DFT results

Within DFT-r2SCAN, a (110)-oriented tetragonal MgZrN2 surface in I4_1/amd, no. 141 (d_slab = 7.9 Å) is found to have an electron affinity of 2.75 eV.

monoclinic Ca3Sn5GeP6 in Cm, no. 8 was studied in r2SCAN+rVV10, where its formation energy equals -0.58 eV per atom.

Sr substituting for Ta (site 1 of 2) in BiTaO4 in P-1 (1 in 4) was studied in DFT-PBEsol, where its net spin moment of the cell equals 1 μB and its largest spin moment on one atom equals 0.202 μB.

Within r2SCAN+SOC, rhombohedral ordered AlAs0.6Sb0.4 in R3m, no. 160 is found to have a hole mass (harmonic mean over directions) of 0.229 m_e.

Experiment gives Ga2PAs (alloy, F-43m) a band gap of 2.0 eV (300 K). Within TASK, Ga2PAs in P1 is found to have a calculated widest gap near the Fermi level of 2.135 eV and a calculated gap between filled and empty levels of 2.135 eV.

trigonal BaNbRhO6 in P312, no. 149 was studied in DFT-r2SCAN, where its volume equals 15.4 Å³ per atom.

Within MS1, trigonal SrRu2O6 in P-31m, no. 162 (remark: doubtful: a missing or small moment may come from starting with too little spin, or none) is found to have a formation energy of -1.50 eV per atom.

A neutral O monovacancy (next to 1 Sn and 1 Ti) in trigonal Ba3Ti2SnO9 in P-3m1, no. 164 (30-site supercell) was studied in DFT-r2SCAN, where its mean outward shift of the defect site's first shell of neighbours equals 0.004 Å and its largest shift of a host atom equals 0.300 Å.

Gd2AgZn in P4/mmm was studied in r2SCAN+SOC, where its net magnetic moment equals 3.74 μB per atom.

Si-site Sb (site 2 of 2) in trigonal Pd2Si (dipalladium silicide) in P31m, no. 157 (site fraction 1/9) was studied in DFT-HSE06, where its substitution energy equals 0.53 eV.

tetragonal BaCu2P2 in P4/nmm, no. 129 was studied in DFT-PBEsol, where its formation energy equals -0.57 eV per atom.

Pd-site Bi in B2 PdCu (site fraction 1/16) was studied in SOGGA11, where its substitution energy equals -0.13 eV.

Within r2SCAN+D4+SOC, the (10-10) surface of AuBi2Sb in R-3m (6.2 Å film) is found to have a density of states within about 0.2 eV of the Fermi level of 0.368 states/eV per atom.

Within BEEF-vdW, a nanosheet of monoclinic InSeF in C2/m, no. 12 (2-layer) is found to have an ionization potential of 6.37 eV.

Within MACE-MPA-0 (machine-learned potential), Se-site Sb (next to 6 Pb) in monoclinic Pb3Sn2S3Se2 in Cm, no. 8 (site fraction 1/6) is found to have a substitution energy of 1.56 eV.

Ti-site vanadium (5-fold site) in monoclinic Ti3SiO8 in Cm, no. 8 (site fraction 1/9) was studied in DFT-r2SCAN (remark: doubtful), where its calculated widest gap near the Fermi level equals 1.666 eV.

Y-site Re in cubic YB6 (yttrium hexaboride) in Pm-3m, no. 221 (site fraction 1/8) was studied in DFT-r2SCAN, where its change in volume per atom equals 0.484 %.

Within DFT-r2SCAN, a nanosheet of ordered In0.5Ga0.5Se0.5Te0.5 (remark: doubtful) is found to have an ionization potential of 5.24 eV.

orthorhombic Au4CuGa2 in Pbam, no. 55 was studied in SevenNet-l3i5 (machine-learned potential), where its shear modulus (Hill average) equals 11.37 GPa, its Young's modulus (Hill average) equals 32.45 GPa, its Poisson's ratio (Hill average) equals 0.427, its longitudinal speed of sound in a polycrystal equals 2.554 km/s, its transverse speed of sound in a polycrystal equals 0.912 km/s and its elastic Debye temperature equals 119.5 K.

Within BEEF-vdW, Cu-site Pd (next to 4 Al and 8 Cu) in tetragonal Cu5Al4 in I4/mmm, no. 139 (site fraction 1/15) (remark: doubtful: it includes the strain energy of another functional's geometry) is found to have a substitution energy of -1.22 eV.

A thin film exposing the (110) face of TaNiAl2 (thickness: approx. 8 Å, indexing: ordered cell) was studied in TASK, where its density of states within about 0.2 eV of the Fermi level equals 0.404 states/eV per atom.

a (101)-oriented tetragonal BaSc4Al5 surface in P4/mmm, no. 123 (d_slab = 13.6 Å) was studied in r2SCAN+rVV10, where its density of states within about 0.2 eV of the Fermi level equals 0.631 states/eV per atom.

a (11-20)-oriented trigonal K6O2Se surface in P-31m, no. 162 (d_slab = 13.8 Å) was studied in HISS+SOC, where its electron affinity equals 0.84 eV.

a (110)-oriented tetragonal MgHf4Zr5 surface in P4/mmm, no. 123 (d_slab = 8.9 Å) was studied in DFT-r2SCAN, where its density of states within about 0.2 eV of the Fermi level equals 1.160 states/eV per atom.

Within DFT-r2SCAN, a neutral Ag-on-Al antisite (site 2 of 3) in YAg7Al5 in C2 (26-atom cell, from the pure elements) is found to have a formation energy of 0.36 eV.

Co7Ni in Immm was studied in DFT-PBEsol, where its net magnetic moment equals 1.49 μB per atom.

Within DFT-HSE06, a (10-10)-oriented trigonal Zr6CO2 surface in P-31m, no. 162 (d_slab = 19.5 Å) is found to have a work function of 3.02 eV.

Within DFT-HSE06, the (001) surface of CsO4Br in I41/amd (14.8 Å film) is found to have an ionization potential of 8.55 eV.

C-site B in trigonal Nb3Mo3CN5 in P3m1, no. 156 (site fraction 1/4) was studied in DFT-PBEsol, where its substitution energy equals 0.03 eV.

Within DFT (LDA), Si substituting for Sb (site 3 of 3) in In6AsSb5 in P-1 (1 in 10) is found to have a density of states within about 0.4 eV of the Fermi level of 0.572 states/eV per atom.

Within AM05, a (100)-oriented tetragonal Nb3Al2 surface in P4/mbm, no. 127 (d_slab = 17.4 Å) is found to have a calculated band gap of 0.00 eV.

trigonal Mn2SnF6 in P-31m, no. 162 was studied in DFT-PBEsol (remark: without LO-TO splitting), where its highest zone-center phonon frequency equals 395 cm⁻¹.